DFT results

Q: What does DFT (LDA) give for AuAgCl6 (space group R-3) (-1.5% biaxial strain in the (0001) plane)?
A: The average volume per atom is 21.0 Å3/atom.

Task: estimate the DFT (r2SCAN) result for Mg3BiClI2 (space group Pm).
Answer: ΔHf -1.05 eV atom⁻¹

Task: estimate the DFT (PBEsol) result for MgCuAl (space group Imma) (under 20 GPa).
Answer: average volume per atom 13.2 Å3/atom

Task: estimate the LAK result for Ba3BeN2Se (space group P4/mmm).
Answer: calculated direct band gap 0.488 eV

Task: estimate the hybrid DFT (HSE06) result for TaVMn (space group Imma).
Answer: density of states N(E) averaged over approximately EF ± 0.2 eV 0.386 states/eV per atom, Voigt–Reuss–Hill shear modulus 110.0 GPa, E_VRH 287.3 GPa, Poisson's ratio (Hill) 0.306, aggregate compressional wave velocity VP 5.848 km/s and transverse acoustic velocity vT in polycrystalline form 3.092 km/s

Experiment gives unstrained VRh3 (Pm-3m) a volume of 13.66 Å³/atom (diffraction).
Q: What does HISS give for L12 VRh3 (+1.2% [001] uniaxial strain)?
A: The average volume per atom is 13.1 Å3/atom.

Task: estimate the DFT (PBEsol) result for VGaRu2 (space group P4/mmm).
Answer: density of states N(E) averaged over approximately EF ± 0.2 eV 0.440 states/eV per atom and average Fermi velocity 3.575 10⁵ m/s

Q: What does DFT (r2SCAN) give for TaInSe2 (space group P-6m2)?
A: The ab-plane ρ × λ is 19.84 10⁻¹⁶ Ω m² and the c-axis resistivity scaling figure of merit (ρ0λ) is 35.34 10⁻¹⁶ Ω m².